Simulation summary

- ScCuSO (space group R3m): DFT (PBEsol) modulus of rigidity (Hill average) 21.49 GPa, Young's modulus E in the Hill approximation 60.29 GPa, elastic stiffness constant C11 144.5 GPa, elastic stiffness constant C12 50.50 GPa, elastic stiffness constant C13 74.72 GPa
- RhZn7 (space group Fm-3m), on the lattice of RhPd7: SG4 modulus of rigidity (Hill average) 34.37 GPa, Young's modulus E in the Hill approximation 91.78 GPa, elastic stiffness constant C11 114.3 GPa, elastic stiffness constant C12 81.99 GPa, elastic stiffness constant C44 56.69 GPa, Poisson's ratio from the Hill-averaged bulk and shear moduli 0.335
- delta-AuSn (space group P63/mmc): PET-OMat-S (machine-learned potential) modulus of rigidity (Hill average) 19.23 GPa, Young's modulus E in the Hill approximation 52.63 GPa, elastic stiffness constant C11 84.07 GPa, elastic stiffness constant C12 56.45 GPa, elastic stiffness constant C13 50.04 GPa, elastic stiffness constant C33 127.2 GPa; vs experiment: Young's modulus 71 GPa (resonance)
- Ca2CoO3 (space group C2/m): PET-OMat-S (machine-learned potential) (remark: not the ground state) modulus of rigidity (Hill average) 58.77 GPa, Young's modulus E in the Hill approximation 151.0 GPa, max. Γ phonon freq. (computed cell) 498.9 cm^-1, Poisson's ratio from the Hill-averaged bulk and shear moduli 0.284, polycrystalline longitudinal sound velocity 6.905 km/s, polycrystalline transverse sound velocity 3.789 km/s
- Ti6In2O (space group Fm-3m): DFT (PBEsol) modulus of rigidity (Hill average) 57.29 GPa, Young's modulus E in the Hill approximation 151.1 GPa, elastic stiffness constant C11 173.2 GPa, elastic stiffness constant C12 121.4 GPa, elastic stiffness constant C44 96.79 GPa, Poisson's ratio from the Hill-averaged bulk and shear moduli 0.318
- Zn6S5Te (space group C2): PET-OMat-S+D3(BJ) (machine-learned potential) modulus of rigidity (Hill average) 31.17 GPa, Young's modulus E in the Hill approximation 81.38 GPa, Poisson's ratio from the Hill-averaged bulk and shear moduli 0.305, polycrystalline longitudinal sound velocity 4.952 km/s, polycrystalline transverse sound velocity 2.622 km/s, Debye temperature from elastic wave velocities 317.5 K
- InGaAlSb3 (space group Cm): DFT (PBEsol) modulus of rigidity (Hill average) 26.58 GPa, Young's modulus E in the Hill approximation 67.58 GPa, Poisson's ratio from the Hill-averaged bulk and shear moduli 0.271, Vickers hardness HV from an empirical formula 4.013 GPa, polycrystalline longitudinal sound velocity 4.032 km/s
- TaMo2 (space group Fd-3m): PET-OMat-S (machine-learned potential) modulus of rigidity (Hill average) 47.48 GPa, Young's modulus E in the Hill approximation 132.9 GPa, elastic stiffness constant C11 272.0 GPa, elastic stiffness constant C12 193.6 GPa, elastic stiffness constant C44 53.99 GPa, Poisson's ratio from the Hill-averaged bulk and shear moduli 0.399